{"compound": "Ta3CrAl2C2", "space_group": "P3m1, trigonal", "system": "+2% (0001) biaxial strain", "method": "PBEsol", "V/N [Å³/atom]": 13.7}
{"compound": "InAl2Sb3", "space_group": "Imm2, orthorhombic", "system": "shear strain of +1.5% between the [010] and [100] directions", "method": "MACE-MPA-0 (machine-learned potential)", "elastic strain energy [meV/atom]": 0.306, "shear stress σs [GPa]": 0.206}
{"compound": "Cs2SiF6", "space_group": "Fm-3m", "system": "-1% biaxial strain in the (111) plane", "method": "HSE06", "calculated energy band gap [eV]": 9.15}
{"compound": "wolframite-type scandium orthoniobate", "method": "HSE06", "calculated smallest direct gap [eV]": 5.174, "observed": "band gap 4.8 eV (monoclinic wolframite-type, powder, UV-vis diffuse reflectance)"}
{"compound": "AgAu3Bi4O8", "space_group": "Imm2", "method": "r2SCAN", "ρ [g/cc]": 9.574, "average nearest-neighbor distance [Å]": 2.073, "cell parameter a [Å]": 3.575, "lattice parameter b [Å]": 23.93, "c [Å]": 6.743, "avg. NN distance at the Bi site (6 neighbors) [Å]": 2.405}
{"compound": "C6H8N10O10", "space_group": "P-1, triclinic", "system": "-0.5% (001) biaxial strain", "method": "DD-PBE0", "calculated energy band gap [eV]": 5.03}
{"compound": "LaH2I", "space_group": "R-3m, rhombohedral", "method": "HSE06+D3(BJ)", "calculated smallest direct gap [eV]": 3.438, "hole effective mass mh* harmonically averaged over directions [m₀]": 0.893}
{"compound": "SrSb4O6Br2", "space_group": "I4/mmm, tetragonal", "method": "SevenNet-0 (machine-learned potential)", "remark": "doubtful: it includes the strain energy of another functional's geometry", "heat of formation [eV per atom]": -1.48}
{"compound": "In6N2P3Sb", "space_group": "Pm, monoclinic", "system": "+0.5% (010) biaxial strain", "method": "r2SCAN", "V/N [Å³/atom]": 23.3}
{"compound": "RbBrCl2", "space_group": "R-3m, rhombohedral", "system": "-1% (0001) biaxial strain", "method": "RS-DDH", "calculated energy band gap [eV]": 4.96}
{"compound": "Zr4MoN5", "space_group": "R-3m, rhombohedral", "method": "optB88-vdW", "calculated energy band gap [eV]": 0.00}
{"compound": "H6VO3F3", "space_group": "R3m, rhombohedral", "method": "PBEsol+DMFT", "largest paramagnetic-state d-shell local moment at long times [Bohr magnetons]": 1.979, "largest instantaneous d-electron local moment [Bohr magnetons]": 2.126}
{"compound": "ordered ScTa0.5Nb0.5O4", "space_group": "Pnc2, orthorhombic", "system": "under 16 GPa", "method": "HSE06", "calculated smallest direct gap [eV]": 4.768}
{"compound": "ordered Sn0.5Ge0.5Se0.5Te0.5", "space_group": "Pm, monoclinic", "system": "+3% (001) biaxial strain", "method": "LDA", "elastic strain energy [meV/atom]": 10.51, "average in-plane stress (tensile positive) [GPa]": 2.027}
{"compound": "CsRb2TcO4", "space_group": "I-4, tetragonal", "method": "PBEsol", "remark": "doubtful: two programs disagree under PBEsol", "heat of formation [eV per atom]": -1.60}
{"compound": "Sc6WO12", "space_group": "R-3, rhombohedral", "method": "r2SCAN", "V/N [Å³/atom]": 11.4, "observed": "volume 11.66 Å³/atom (diffraction)"}
{"compound": "elemental sulfur (S)", "space_group": "P3221, trigonal", "method": "GW (G0W0@PBE)", "calculated smallest direct gap [eV]": 3.844}
{"compound": "AuCu4Ag2In2", "space_group": "C2/m, monoclinic", "method": "vdW-DF-C09", "remark": "doubtful: it includes the strain energy of another functional's geometry", "heat of formation [eV per atom]": 0.03}
{"compound": "Hf2V3Co", "space_group": "R-3m, rhombohedral", "system": "under 10 GPa", "method": "r2SCAN", "V/N [Å³/atom]": 14.6}
{"compound": "MgPb2ZnTe4", "space_group": "I-4", "method": "TASK", "hole effective mass mh* harmonically averaged over directions [m₀]": 0.615}
{"compound": "Cu2FeAlO4", "space_group": "P312, trigonal", "method": "r2SCAN", "ρ [g/cc]": 5.357, "average nearest-neighbor distance [Å]": 1.873, "cell parameter a [Å]": 5.088, "c [Å]": 11.36}
{"compound": "palladium(II) metaarsenate (PdAs2O6)", "space_group": "P-31m, trigonal", "system": "+0.5% (10-10) biaxial strain", "method": "PBEsol", "average DOS within approximately ±0.2 eV of the Fermi level [states/eV per atom]": 0.441, "elastic strain energy [meV/atom]": 0.340, "average in-plane stress (tensile positive) [GPa]": 1.177}
{"compound": "Ni3Cd", "space_group": "I4/mmm, tetragonal", "system": "fixed Ni3Ga cell", "method": "PBEsol", "longitudinal wave speed cL in a polycrystal [km s⁻¹]": 6.099, "transverse sound velocity vt of the polycrystalline aggregate [km s⁻¹]": 2.648, "Debye temperature from elastic constants [K]": 400.6}
{"compound": "MgCu3S2TeSe", "space_group": "Pm, monoclinic", "method": "r2SCAN", "heat of formation [eV per atom]": -0.43}